First-principles data

Q: What does PBEsol give for HfWN<sub>2</sub>O<sub>2</sub> (space group Pc)?
A: The calculated band gap is 0.90 eV.

Q: What does revTPSS give for YSc<sub>2</sub>InN<sub>4</sub> (space group I-4m2)?
A: The calculated band gap is 0.73 eV.

Q: What does r²SCAN give for GaAl<sub>3</sub>As<sub>3</sub>Bi (11-20) (space group R3m) (4.1 Å film)?
A: The calculated band gap is 1.94 eV.

Q: What does PBE+D3(BJ) give for an isolated sheet of CaCdBr<sub>4</sub> (space group P2/m) (2 layers)?
A: The calculated band gap is 3.25 eV.

Task: estimate the HSE06@PBE result for MgCdZn<sub>2</sub>O<sub>4</sub> (11-20) (space group P3m1) (6.7 Å film).
Answer: calculated band gap 2.82 eV

Task: estimate the r²SCAN result for NaTaSO<sub>2</sub> (space group P4/mmm).
Answer: calculated band gap 1.75 eV

Experiment gives In3PAs2 (alloy, F-43m) a band gap of 0.7 eV (0 K, transmission edge and photoluminescence).
Task: estimate the HSE06+D3(BJ) result for In<sub>3</sub>PAs<sub>2</sub> (space group P3m1).
Answer: calculated band gap 0.49 eV

Q: What does LDA give for rock salt tantalum monocarbide (001) (6.7 Å film)?
A: The calculated band gap is 0.00 eV.

In experiments on bulk Cs2O (R-3m), the band gap is 2.0 eV.
Q: What does PBE+D3(BJ) give for the (11-20) surface of cesium monoxide (Cs<sub>2</sub>O) (space group R-3m) (10.7 Å film)?
A: The calculated band gap is 0.55 eV.

Q: What does HSE06@PBE give for the (110) surface of CaC2-I (space group I4/mmm) (10.8 Å film)?
A: The calculated band gap is 2.81 eV.

As measured, bulk Mg3P2 (Ia-3) has a band gap of 1.6 eV (approximate value).
Q: What does HSEsol give for the (11-20) surface of Mg3P2 (space group P-3m1) (10.3 Å film)?
A: The calculated band gap is 1.47 eV.

Task: estimate the PBEsol result for AuGaAl (110) (space group P4mm) (6.5 Å film).
Answer: calculated band gap 0.00 eV

As measured, Bi2Te3 (R-3m) has a band gap of 0.5 eV (film, 1 layer, In situ ARPES).
Task: estimate the PBE+D3(BJ) result for a sheet of Bi2Te3 (space group R-3m) (2 layers).
Answer: calculated band gap 0.55 eV

Q: What does optB88-vdW give for SnGe (space group F-43m)?
A: The calculated band gap is 0.00 eV.

When WS2 (R3m) is measured, the optical gap is 2.12 eV (nanostructure, 1 layer, 12 K, reflection contrast).
Q: What does HSE06@PBE give for a sheet of 3R-WS2 (space group R3m) (2 layers)?
A: The calculated band gap is 1.90 eV.

Task: estimate the WC result for the (010) surface of HZO (HfZrO<sub>4</sub>) (space group Cmmm) (10.4 Å film).
Answer: calculated band gap 2.76 eV

In the lab, InP (P63mc) shows a band gap of 1.42 eV (nanostructure, 300 K, photoluminescence).
Task: estimate the HSE06@PBE result for the (10-10) surface of wurtzite InP (space group P63mc) (10.9 Å film).
Answer: calculated band gap 1.54 eV

When bulk BiSbSe2Te (tetradymite solid solution, R-3m) is measured, the band gap is 0.3 eV (77 K, scanning tunneling spectroscopy).
Q: What does HSE06@PBE give for an isolated sheet of BiSbSe<sub>2</sub>Te (space group R-3m) (1 layer)?
A: The calculated band gap is 1.38 eV.

Q: What does PBE give for SrZn<sub>2</sub>Ag (space group P4/mmm)?
A: The calculated band gap is 0.00 eV.

In the lab, SnO2 (Pbcn) shows a band gap of 3.74 eV (film, optical transmission).
Q: What does PBE give for columbite-type stannic oxide (010) (5.8 Å film)?
A: The calculated band gap is 1.11 eV.

Experimentally, bulk GaSb (phase not stated) has a band gap of 0.7 eV (direct, Γ15v-Γ1c transition).
Task: estimate the PBE result for the (100) surface of gallium antimonide (GaSb) (space group I-4m2) (8.2 Å film).
Answer: calculated band gap 0.00 eV

Q: What does HSE06 give for fluorite-type barium chloride?
A: The calculated band gap is 6.93 eV.

Q: What does PBE give for a (100) slab of CdAl<sub>2</sub> (about 7 Å thick ({110} on the underlying cubic axes), with Zn for the outermost Cd)?
A: The calculated band gap is 0.00 eV.

Task: estimate the HSE06 result for CaMg<sub>3</sub>O<sub>4</sub> (space group Pm-3m).
Answer: calculated band gap 5.06 eV